When SiGe (space group Imm2) is calculated with GGA-PBEsol, the lattice constant a is 3.929 Å, the lattice constant b is 6.790 Å and the lattice constant c is 6.801 Å. When Al8P3As2Sb3 (space group #156) is calculated with GGA-PBE, the lattice constant a is 4.111 Å and the lattice constant c is 27.13 Å. We ran DFT-LDA on Co2NiSi6 (space group P-3m1) and found that its lattice constant a is 3.739 Å and its lattice constant c is 9.220 Å. When N incorporated on the O sublattice (next to 2 Nb) in Ba2RuNbO6 (space group #123) (doped with 16.7% nitrogen) is calculated with GGA-PBE, the lattice constant a is 4.108 Å, the lattice constant c is 8.137 Å, the mean distance from the doped site to its 2 nearest neighbours is 2.072 Å and the change in volume per atom is 0.998 %. When N incorporated on the C sublattice in 3C-SiC (space group #216) (doped with 12.5% nitrogen) is calculated with GGA-PBE, the lattice constant a is 4.358 Å, the mean distance from the doped site to its 4 nearest neighbours is 1.929 Å and the change in volume per atom is -1.372 %. When N incorporated on the O sublattice (site 3 of 5) in TaNbO5 (space group #6) (doped with 5% nitrogen) is calculated with GGA-PBEsol, the lattice constant a is 3.854 Å, the lattice constant b is 3.861 Å, the lattice constant c is 6.794 Å, the mean distance from the doped site to its 3 nearest neighbours is 2.065 Å and the change in volume per atom is 0.569 %. When WC-type TaC (space group P-6m2) is calculated with GGA-PBEsol, the lattice constant a is 3.022 Å, the lattice constant c is 2.860 Å, the density is 14.17 g/cm³, the mean distance to the nearest neighbour is 2.256 Å and the mean distance from Ta to its 6 nearest neighbours is 2.256 Å. Measurements on TaC (Fm-3m) find a density of 14.4 g/cm³ (X-ray). When In incorporated on the Cd sublattice in CdHgTe2 (space group #115) (doped with 12.5% indium) is calculated with r²SCAN, the lattice constant a is 4.659 Å, the lattice constant c is 6.588 Å, the mean distance from the doped site to its 4 nearest neighbours is 2.860 Å and the change in volume per atom is 0.982 %. When Mo incorporated on the Ti sublattice in Ti2CN (space group #166) (doped with 7.14% molybdenum) is calculated with GGA-PBEsol, the lattice constant a is 3.005 Å, the lattice constant c is 14.77 Å, the mean distance from the doped site to its 6 nearest neighbours is 2.151 Å and the change in volume per atom is 0.288 %. We ran GGA-PBEsol on SiGe5N8 (space group #166) and found that its lattice constant a is 5.779 Å and its lattice constant c is 14.13 Å. We ran GGA-PBEsol on ZrTiInC (space group P-6m2) and found that its lattice constant a is 3.222 Å and its lattice constant c is 14.50 Å. We ran PBE+D3(BJ) on Te incorporated on the Se sublattice (next to 3 Mo) in TaMoS2Se2 (space group #156) (1 out of 8) and found that its lattice constant a is 3.301 Å, its lattice constant c is 12.37 Å, its mean distance from the doped site to its 3 nearest neighbours is 2.707 Å and its change in volume per atom is 1.230 %. We ran GGA-PBE on Li2GeWO6 (space group #148) and found that its lattice constant a is 5.069 Å, its lattice constant c is 13.23 Å, its density is 6.199 g/cm³, its mean distance to the nearest neighbour is 1.927 Å and its shortest distance between two atoms is 1.912 Å. We ran GGA-PBEsol on O incorporated on the F sublattice in rutile MgF2 (12.5% O doping, -2.4% biaxial strain in the (001) plane) and found that its lattice constant a is 4.514 Å, its lattice constant c is 3.128 Å, its mean distance from the doped site to its 3 nearest neighbours is 2.009 Å and its change in volume per atom is 0.690 %. We ran GGA-PBEsol on Y incorporated on the Zr sublattice in monoclinic ZrO2 (1 out of 8) and found that its lattice constant a is 5.220 Å, its lattice constant b is 5.218 Å, its lattice constant c is 5.329 Å, its mean distance from the doped site to its 7 nearest neighbours is 2.265 Å and its change in volume per atom is 2.400 %. When Sb incorporated on the Sn sublattice in TiSnS2Te2 (space group #156) (1 out of 4) is calculated with r2SCAN+D3(BJ), the lattice constant a is 3.737 Å, the lattice constant c is 12.77 Å, the mean distance from the doped site to its 3 nearest neighbours is 2.711 Å and the change in volume per atom is 0.220 %. We ran GGA-PBE on Pd substituting for Pt (9-fold site) in NbPt2Al3 (space group Pmc21) (12.5% Pd) and found that its lattice constant a is 4.154 Å, its lattice constant b is 8.272 Å, its lattice constant c is 5.481 Å, its mean distance from the doped site to its 9 nearest neighbours is 2.764 Å and its change in volume per atom is 0.038 %. We ran GGA-PBEsol on N incorporated on the C sublattice (site 2 of 3) in SnGe2C3 (space group #9) (1 out of 18) and found that its lattice constant a is 5.764 Å, its lattice constant b is 10.04 Å, its lattice constant c is 5.746 Å, its mean distance from the doped site to its 4 nearest neighbours is 2.086 Å and its change in volume per atom is -0.165 %. When Ca incorporated on the Ba sublattice in BaZn2 (space group #74) (1 out of 8) is calculated with GGA-PBE, the lattice constant a is 5.000 Å, the lattice constant b is 8.074 Å, the lattice constant c is 7.808 Å, the mean distance from the doped site to its 18 nearest neighbours is 3.706 Å and the change in volume per atom is -8.639 %. We ran GGA-PBEsol on FeTi2S4 (space group #12) and found that its lattice constant a is 12.25 Å, its lattice constant b is 3.325 Å, its lattice constant c is 5.678 Å, its density is 4.510 g/cm³, its mean distance to the nearest neighbour is 2.298 Å and its β of the conventional cell is 117.0 °. Experiment gives it a = 5.95, b = 3.421, c = 11.497 Å (monoclinic Cr3S4-type, 300 K, I12/m1 setting, powder X-ray diffraction, on the paper's own axes) and a density of 3.95 g/cm³ (heideite). When Bi incorporated on the Se sublattice in W2S3Se (space group #31) (1 out of 4) is calculated with PBE+D3(BJ), the lattice constant a is 3.174 Å, the lattice constant b is 12.71 Å, the lattice constant c is 5.521 Å, the mean distance from the doped site to its 3 nearest neighbours is 2.876 Å and the change in volume per atom is 2.741 %. We ran PBE+D3(BJ) on NbCoTe2 (space group #14) and found that its lattice constant a is 8.051 Å, its lattice constant b is 6.230 Å, its lattice constant c is 7.692 Å, its density is 7.957 g/cm³, its mean distance to the nearest neighbour is 2.538 Å and its β of the conventional cell is 118.3 °. As measured, it has a = 8.161, b = 6.298, c = 7.852 Å (powder X-ray diffraction, on the paper's own axes). We ran r²SCAN on Pt incorporated on the Ni sublattice in CoPdNiSi6 (space group #156) (1 out of 4) and found that its lattice constant a is 3.848 Å, its lattice constant c is 9.769 Å, its mean distance from the doped site to its 8 nearest neighbours is 2.472 Å and its change in volume per atom is 1.838 %. We ran GGA-PBE on FeNiF4 (space group #65) and found that its lattice constant a is 6.662 Å, its lattice constant b is 6.749 Å and its lattice constant c is 3.204 Å. When AlB2N3 (space group Imm2) is calculated with GGA-PBE, the lattice constant a is 2.734 Å, the lattice constant b is 8.213 Å and the lattice constant c is 3.935 Å. When Bi incorporated on the Se sublattice (site 2 of 3) in InGa3TeSe3 (space group #156) (doped with 8.33% bismuth) is calculated with PBE+D3(BJ), the lattice constant a is 3.901 Å, the lattice constant c is 16.61 Å, the mean distance from the doped site to its 3 nearest neighbours is 2.693 Å and the change in volume per atom is 1.352 %. When BiSb3Te6 (space group Pm) is calculated with PBE+D3(BJ), the lattice constant a is 7.456 Å, the lattice constant b is 4.300 Å, the lattice constant c is 10.30 Å, the density is 6.945 g/cm³, the mean distance to the nearest neighbour is 3.030 Å and the β of the conventional cell is 104.0 °. When InGaSe3 (space group #155) is calculated with r²SCAN, the lattice constant a is 6.733 Å and the lattice constant c is 18.10 Å. When CoAl (space group P-3m1) is calculated with GGA-PBEsol, the lattice constant a is 2.663 Å and the lattice constant c is 12.44 Å. We ran PBE+D3(BJ) on NbWS3Se (space group #156) and found that its lattice constant a is 3.250 Å and its lattice constant c is 12.20 Å. We ran r²SCAN on YIn2GaN4 (space group Cm) and found that its lattice constant a is 12.77 Å, its lattice constant b is 3.539 Å and its lattice constant c is 6.080 Å. When B incorporated on the Ge sublattice in Ge3C5 (space group #215) (1 out of 24) is calculated with GGA-PBE, the lattice constant a is 4.337 Å, the mean distance from the doped site to its 4 nearest neighbours is 1.745 Å and the change in volume per atom is -1.647 %.